WMoO6, free-standing 2D crystal
functional: GGA-PBE
E_form: -2.00 eV atom⁻¹

Mg2LiPd3In2 (#115)
functional: GGA-PBEsol
E_form: -0.53 eV atom⁻¹

rock-salt BaS (#225)
functional: PET-OMAD-S (machine-learned potential)
E_form: -2.11 eV atom⁻¹
lab value: formation enthalpy = -443.5 kJ/mol, or -2.298 eV/atom (NaCl type, 298 K)

TaMoC2 (#166)
functional: GGA-PBE
remark: doubtful: it includes the strain energy of another functional's geometry
E_form: -0.25 eV atom⁻¹

CdHgPF (P-6m2)
functional: PBE+D3(BJ)
E_form: -0.63 eV atom⁻¹

TaNbO5 (#107)
functional: LAK
remark: doubtful: it includes the strain energy of another functional's geometry
E_form: -2.84 eV atom⁻¹

W3MoSe2Te6 (#6)
functional: SCAN
remark: doubtful: it includes the strain energy of another functional's geometry
E_form: -0.20 eV atom⁻¹

NaNiSi2O6 (#21)
functional: PBE+U
E_form: -2.41 eV atom⁻¹

NaGaSe2 (#140)
functional: GGA-PBE
remark: doubtful: it includes the strain energy of another functional's geometry
E_form: -0.83 eV atom⁻¹

CdZn2Al2O6 (R3m)
functional: MACE-MPA-0+D3(BJ) (machine-learned potential)
E_form: -2.14 eV atom⁻¹

Li10Mn3F16 (#166)
functional: PBE+U
E_form: -3.07 eV atom⁻¹

HfTiO4 (#125), relaxed from Pban
functional: PW91
E_form: -3.35 eV atom⁻¹
lab value: HfTiO4 (orthorhombic alpha-PbO2 type, disordered, Pbcn): formation enthalpy = -2034 kJ/mol, or -3.513 eV/atom (powder, 298 K, oxide-melt solution calorimetry with tabulated oxide enthalpies)

Fe3Ag (#221)
functional: PET-OMat-S (machine-learned potential)
E_form: 0.32 eV atom⁻¹

EuTe (#225)
functional: MACE-MPA-0 (machine-learned potential)
E_form: -1.71 eV atom⁻¹
lab value: formation enthalpy = -389.9 kJ/mol (rock-salt, 298 K)

Sc4InGaN6 (#6)
functional: MACE-MPA-0 (machine-learned potential)
E_form: -1.24 eV atom⁻¹

Y3Sc2BN6 (#10)
functional: PET-OMat-S (machine-learned potential)
E_form: -1.08 eV atom⁻¹

Ca2AuAlO4 (#123)
functional: DFT-LDA
remark: doubtful: it includes the strain energy of another functional's geometry
E_form: -2.25 eV atom⁻¹

Lu4Mn3O12 (#139)
functional: PBE+U
E_form: -2.82 eV atom⁻¹

HfNb5 (#10)
functional: PET-OMat-S (machine-learned potential)
E_form: 0.03 eV atom⁻¹

Mg3Cd5S7Se (#156)
functional: optB88-vdW
remark: doubtful: it includes the strain energy of another functional's geometry
E_form: -1.05 eV atom⁻¹

AuZn (P63/mmc)
functional: AM05
E_form: -0.10 eV atom⁻¹
lab value: AuZn (Pm-3m): formation enthalpy = -46.1 kJ/mol (298 K)

Fe5Co2PtNi2 (#123)
functional: GGA-PBE
remark: doubtful: it includes the strain energy of another functional's geometry
E_form: -0.01 eV atom⁻¹

Co2FeCd (#225)
functional: SevenNet-0 (machine-learned potential)
E_form: 0.21 eV atom⁻¹

NaBrF2 (R-3m)
functional: GGA-PBEsol
E_form: -1.61 eV atom⁻¹

Cs2Au2Zr2PN3 (Fmm2)
functional: PET-OMAD-S (machine-learned potential)
E_form: -0.55 eV atom⁻¹

In6BAs7 (#160)
functional: PET-MAD-S 1.6+D3(BJ) (machine-learned potential)
E_form: -0.17 eV atom⁻¹

Sb4S3Te3 (#71)
functional: rSCAN
remark: doubtful: it includes the strain energy of another functional's geometry
E_form: 0.16 eV atom⁻¹

TiTaNbC3 (#156)
functional: MACE-MPA-0 (machine-learned potential)
E_form: -0.73 eV atom⁻¹

Au2NiSn3 (#167)
functional: SevenNet-0 (machine-learned potential)
E_form: -0.17 eV atom⁻¹

TaSiGeC (#160)
functional: WC
E_form: 0.31 eV atom⁻¹

Tl6BiSbO6 (Cm)
functional: GGA-PBE
E_form: -0.80 eV atom⁻¹

ZrMoC2 (P4/mmm)
functional: GGA-PBEsol
E_form: -0.40 eV atom⁻¹